Calculated properties

With HSE, we obtain for neutral antisite Mg on the Ag sublattice (MgAg) (site 4 of 5) in Ba2MgAg7 (P-4m2) (30 atoms/cell) a density of states within about 0.4 eV of the Fermi energy of 0.374 states/eV per atom.

With r2SCAN+SOC, we obtain for a Ni substitutional on Zn (NiZn) in HfZn3Ga3 (R-3m) (dopant: Ni, 16.7%) a density of states within about 0.4 eV of the Fermi energy of 0.429 states/eV per atom.

Calculations on a neutral Rh vacancy (8-fold site) in Ru2Rh3CoAl6 (I4/mmm) (24-atom cell) with r²SCAN yield a density of states within about 0.4 eV of the Fermi energy of 0.300 states/eV per atom.

Calculations on Ag6InSb (P4/mmm) with r²SCAN yield a density of states within about 0.4 eV of the Fermi energy of 0.259 states/eV per atom.

With GGA-PBEsol, we obtain for Ti2MnRh2AuAlGa (I212121) a density of states within about 0.4 eV of the Fermi energy of 0.466 states/eV per atom and a formation energy referenced to the P-4m2 phases of Ti2MnRh2AuGa2 and Ti2MnRh2AuAl2 of 0.059 meV/atom.

Calculations on BaIr2Ga9 (P6/mmm) with GGA-PBEsol yield a density of states within about 0.4 eV of the Fermi energy of 0.204 states/eV per atom.

With HSE03, we obtain for a Li substitutional on Al (LiAl) (site 1 of 3) in ZrGa2-type TiAl2 (1 out of 24) a density of states within about 0.4 eV of the Fermi energy of 0.407 states/eV per atom.

With r²SCAN, we obtain for an As substitutional on Si (AsSi) in MnP-type palladium monosilicide (Pnma) (1 out of 16) a density of states within about 0.4 eV of the Fermi energy of 0.281 states/eV per atom.

With AM05, we obtain for an In substitutional on Ge (InGe) (next to 6 Cu and 3 Sc) in ScCuGe (P-62m) (dopant: In, 16.7%) a density of states within about 0.4 eV of the Fermi energy of 0.342 states/eV per atom.

Calculations on a P substitutional on Se (PSe) (site 2 of 2) in Ti3S4Se2 (P3m1) (1 out of 8) with HISS yield a density of states within about 0.4 eV of the Fermi energy of 0.096 states/eV per atom.

Calculations on neutral antisite Ir on the Al sublattice (IrAl) in Zr2Ir2NiCuAl2 (P-4m2) (32 atoms/cell) with N12 yield a density of states within about 0.4 eV of the Fermi energy of 0.602 states/eV per atom.

Calculations on Zr2WTiTe8 (C2/m) with rVV10 yield a density of states within about 0.4 eV of the Fermi energy of 0.597 states/eV per atom.

Calculations on a Sb substitutional on Si (SbSi) in pentatitanium trisilicide (P63/mcm) (1 out of 18) with r²SCAN yield a density of states within about 0.4 eV of the Fermi energy of 0.659 states/eV per atom.

With GGA-PBEsol, we obtain for a Mg substitutional on Ag (MgAg) in TiMo5IrAg (Pmm2) (1 out of 4) a density of states within about 0.4 eV of the Fermi energy of 0.982 states/eV per atom.

Calculations on a neutral Te vacancy defect (VTe) (site 3 of 3) in Sc5AsTe5 (C2/m) (33 atoms/cell) with GGA-PBEsol yield a density of states within about 0.4 eV of the Fermi energy of 0.464 states/eV per atom.

With GGA-PBEsol, we obtain for a Zr substitutional on U (ZrU) in U2Co2In (P4/mbm) (1 out of 12) a density of states within about 0.4 eV of the Fermi energy of 1.740 states/eV per atom.

Calculations on a neutral Hf vacancy defect (VHf) in ordered Hf0.5Zr0.5Se1.5Te0.5 (P-3m1) (36 atoms/cell) with OFR2 yield a density of states within about 0.4 eV of the Fermi energy of 0.369 states/eV per atom.

With r2SCAN+rVV10, we obtain for WV2O6 (P42/mnm) a density of states within about 0.4 eV of the Fermi energy of 0.381 states/eV per atom, a DOS spin polarization near E_F of 99.15 % and a highest spin magnetic moment among all atomic sites of 1.549 μB. As measured, WV2O6 (P42/mnm) has an ordered moment of 0.9 μB (for V, neutron powder diffraction).

Calculations on La substituting for Y in Y3Sc2Sb3 (P63/mcm) (16.7% La) with DFT-LDA yield a density of states within about 0.4 eV of the Fermi energy of 0.895 states/eV per atom.

With rVV10, we obtain for an I substitutional on Se (ISe) (site 3 of 4) in PtSSe (Cm) (dopant: I, 12.5%) a density of states within about 0.4 eV of the Fermi energy of 0.311 states/eV per atom.

With r2SCAN+D3(BJ)+SOC, we obtain for Ti5CuSb3 (P63/mcm) a density of states within about 0.4 eV of the Fermi energy of 0.675 states/eV per atom.

With HSE, we obtain for Co4InSe8 (F-43m) a density of states within about 0.4 eV of the Fermi energy of 0.329 states/eV per atom.

Calculations on neutral antisite Al on the Ni sublattice (AlNi) in Zr2NiAu3Al2 (P3m1) (32 atoms/cell) with HSE yield a density of states within about 0.4 eV of the Fermi energy of 0.353 states/eV per atom.

With GGA-PBEsol, we obtain for a neutral Nb vacancy defect (VNb) (site 2 of 2) in Nb6O (C2/m) (28 atoms/cell) a density of states within about 0.4 eV of the Fermi energy of 0.772 states/eV per atom.

With GGA-PBEsol, we obtain for Ti2Ta2Co3RuAl8 (Fmm2) a density of states within about 0.4 eV of the Fermi energy of 0.694 states/eV per atom and a formation energy referenced to the P4mm phases of TiTaCo2Al4 and TiTaRu2Al4 of 4.807 meV/atom.

Calculations on In substituting for Al in CoPtNi2Al4 (I4/mmm) (1 in 16) with r²SCAN yield a density of states within about 0.4 eV of the Fermi energy of 0.348 states/eV per atom, a DOS spin polarization near E_F of -6.23 %, a total magnetization of the cell of 6.079 μB and a highest spin magnetic moment among all atomic sites of 1.336 μB.

With OFR2, we obtain for a neutral Au vacancy in Hf4AuGeN2 (P-6m2) (32-atom cell) a density of states within about 0.4 eV of the Fermi energy of 0.428 states/eV per atom.

With LAK, we obtain for ScIr2Ga4 (R-3m) a density of states within about 0.4 eV of the Fermi energy of 0.386 states/eV per atom.

With r2SCAN+D3(BJ), we obtain for P substituting for B in La2Pd6B (R-3m) (1 in 4) a density of states within about 0.4 eV of the Fermi energy of 0.296 states/eV per atom.

Calculations on W5Mo (P4/mmm) with GGA-PBEsol yield a density of states within about 0.4 eV of the Fermi energy of 0.500 states/eV per atom.

Calculations on Y3AlN (Cmcm) with HSE yield a density of states within about 0.4 eV of the Fermi energy of 0.532 states/eV per atom.

With DFT-LDA, we obtain for In substituting for W in WO2 (Fm-3m) (1 in 8) a density of states within about 0.4 eV of the Fermi energy of 1.031 states/eV per atom.